Computed values

BeCuLi in Imma; DFT (r2SCAN); volume 11.5 Å³/atom
AgAuTe2 in P-3m1; r2SCAN+rVV10; volume 24.5 Å³/atom
La2MgNi2 in P4/mbm; DFT (r2SCAN); volume 22.7 Å³/atom
Br3ClF2Rb2 in R3m; DFT (r2SCAN); volume 35.9 Å³/atom
BiOI in C2/m; r2SCAN+D4; volume 27.3 Å³/atom; vs experimental value: BiOI (P4/nmm): volume 24.34 Å³/atom (295 K, diffraction)
KCdPS4 in I-4; r2SCAN+rVV10; volume 24.2 Å³/atom
anti-Ruddlesden-Popper OP2Sr4 in I4/mmm; r2SCAN+rVV10; volume 26.1 Å³/atom
MoCo2P3 in P-6m2; DFT (r2SCAN); volume 12.6 Å³/atom
ScRh2Sb in I4/mmm; DFT (r2SCAN); volume 16.4 Å³/atom
F2OSn2 in C2/m; rev-vdW-DF2; volume 18.9 Å³/atom; vs experimental value: volume 18.87 Å³/atom (diffraction)
defect chalcopyrite cadmium gallium selenide; DFT (r2SCAN); volume 26.1 Å³/atom; vs experimental value: volume 25.28 Å³/atom (diffraction)
CaMg2Sb2 in P-3m1; r2SCAN+rVV10; volume 28.1 Å³/atom; vs experimental value: volume 28.51 Å³/atom (diffraction)
K3N8Nb4Rb in P-4; hybrid DFT (HSE06); volume 18.6 Å³/atom
Mg3OsH8 in P-3m1; DFT (r2SCAN); volume 8.8 Å³/atom
Os3Re4Zr2 in Immm; DFT (r2SCAN); volume 15.9 Å³/atom
lead iodide (PbI2) in P4/nmm; rev-vdW-DF2; volume 38.4 Å³/atom; vs experimental value: PbI2 (R-3m): volume 41.84 Å³/atom (diffraction)
Ba2Bi3K3 in Fmmm; r2SCAN+rVV10; volume 42.9 Å³/atom
AsIMg2 in R-3m; r2SCAN+rVV10; volume 26.2 Å³/atom
Ba(OH)Cl in P63mc; r2SCAN+rVV10; volume 21.6 Å³/atom
SrIrN in P4/mmm; r2SCAN+rVV10; volume 18.7 Å³/atom
TlReO4 in P213; DFT (r2SCAN); volume 19.0 Å³/atom; vs experimental value: TlReO4 (P21/c): volume 18.22 Å³/atom (diffraction)
CNbZr in Pnma; DFT (PBEsol); volume 15.2 Å³/atom
yttrium fluoride (YF3) in R-3c; r2SCAN+rVV10; volume 11.9 Å³/atom; vs experimental value: YF3 (Pnma): volume 11.95 Å³/atom (diffraction)
TiBr2 in P-3m1; r2SCAN+rVV10; volume 26.0 Å³/atom
Ca3AgAl5 in P-3m1; DFT (PBEsol); volume 20.7 Å³/atom
PdRuZr2 in Fm-3m; DFT (r2SCAN); volume 17.9 Å³/atom
KS4Sn2 in C2/m; DFT (r2SCAN); volume 27.4 Å³/atom
2H-tungsten sulfoselenide in P6_3mc; rev-vdW-DF2; volume 19.2 Å³/atom
LaCr2B6 in Immm; DFT (r2SCAN); volume 9.7 Å³/atom
Li2Zn2GeTe5 in C2; DFT (r2SCAN); volume 29.7 Å³/atom
Rb2KScCl6 in Fm-3m; r2SCAN+rVV10; volume 30.9 Å³/atom
cesium triborate (CsB3O5) in P2_12_12_1; DFT (r2SCAN); volume 13.7 Å³/atom; vs experimental value: volume 13.49 Å³/atom (diffraction)